Simulation summary

Calculations on strontium gallium sulfide (SrGa₂S₄) (space group Fddd) with optB88-vdW yield a lattice constant a of 12.328 Å, a lattice constant b of 20.629 Å and a lattice constant c of 20.897 Å. In the lab, it shows a = 12.222, b = 20.501, c = 20.843 Å (orthorhombic layered, single crystal, 293 K, Fddd setting, single-crystal XRD, on the paper's own axes).

Calculations on rock-salt YS (space group Fm-3m) with hybrid DFT (HSE06) yield an elastic constant C33 of 244 GPa, an elastic constant C44 of 25.6 GPa and an elastic constant C66 of 25.6 GPa. Experiment gives it a C44 of 30 GPa.

With DFT (PBEsol), we obtain for rocksalt titanium(IV) carbide a volume of 9.9 Å³/atom. As measured, it has a volume of 10.13 Å³/atom (diffraction).

With DFT (PBE), we obtain for B1 potassium fluoride a volume of 19.8 Å³/atom. Experimentally, it has a volume of 19.11 Å³/atom (diffraction).

Calculations on filled skutterudite EuOs₄Sb₁₂ with LAK yield a net moment of 0.30 μB/atom. In experiments on it, the saturation moment per atom is 0.353 μB (filled skutterudite, single crystal, printed per Eu).

With MS2, we obtain for Tl₂CeP₂S₇ (space group P2₁/c) a spin moment of Ce of 0.99 μB.

Calculations on calomel (mercury monochloride) (on the r2SCAN+rVV10 structure) with G₀W₀@HSE06 yield a theoretical band gap of 4.25 eV. Experiment gives it a band gap of 3.5 eV.

Calculations on Li2BeF4 (space group R-3) with BEEF-vdW, with its ensemble's spread yield an energy of formation of -3.25 eV/atom. As measured, it has a formation enthalpy of -2274 kJ/mol (298 K).